{"formula": "PbSnO3", "sg": "Pm-3m", "case": "at 5 GPa", "xc": "HSE06@PBE", "theoretical minimum direct band gap [eV]": 4.127, "expt.": "PbSnO3 (Fd-3m) at ambient pressure: band gap 2.8 eV (powder, UV-vis diffuse reflectance)"}
{"formula": "HoInMn₃Se₆", "sg": "P1", "xc": "DFT (PBE)", "mean atomic volume [A^3/atom]": 27.7}
{"formula": "ordered Zr₀.₂₅Ti₀.₇₅O₂", "sg": "Cm", "case": "+2.4% (100) biaxial strain", "xc": "r²SCAN+D3(BJ)-ATM", "strain energy [meV per atom]": 11.40, "direction-averaged in-plane stress σip (positive for tension) [GPa]": 5.870}
{"formula": "CaHf₂O₆Sr", "sg": "I4̄2m", "xc": "HSE06 hybrid DFT", "theoretical energy gap [eV]": 5.78}
{"formula": "ordered CdS₀.₅Se₀.₅", "sg": "P3m1", "xc": "DFT (PBEsol)", "mean atomic volume [A^3/atom]": 26.5}
{"formula": "CN₃Ta₄", "sg": "Cmmm", "xc": "DFT-LDA", "ΔHf [eV atom⁻¹]": -1.34}
{"formula": "WZn₃", "sg": "Pm3̄m", "xc": "DFT-LDA", "electronic density of states near the Fermi level (within about 0.2 eV) [states/eV per atom]": 0.234, "average band velocity magnitude at EF [10⁵ m/s]": 5.710}
{"formula": "CNb₂O", "sg": "R3̄m", "xc": "DFT-LDA", "theoretical energy gap [eV]": 0.00}
{"formula": "4H-cadmium iodide", "xc": "HSE06@PBE", "theoretical minimum direct band gap [eV]": 3.142, "expt.": "smallest direct gap 3.8 eV (at an unstated temperature, by optical reflectivity, on a single crystal)"}
{"formula": "palladium disulfide", "sg": "Pbca", "case": "-3% strain applied along the [001] axis", "xc": "PBE+D3(BJ)", "mean atomic volume [A^3/atom]": 17.8, "expt.": "unstrained PdS2 (Pbca): volume 18.99 Å³/atom (diffraction)"}
{"formula": "Ga₃SSe₂", "case": "two-dimensional crystal", "xc": "HSE06@PBE", "ionization energy [eV]": 6.43}
{"formula": "FePtNi2", "sg": "Pmm2", "case": "-3% biaxial strain in the (001) plane", "xc": "DFT (PBE)", "remark": "doubtful", "strain energy [meV per atom]": 21.34}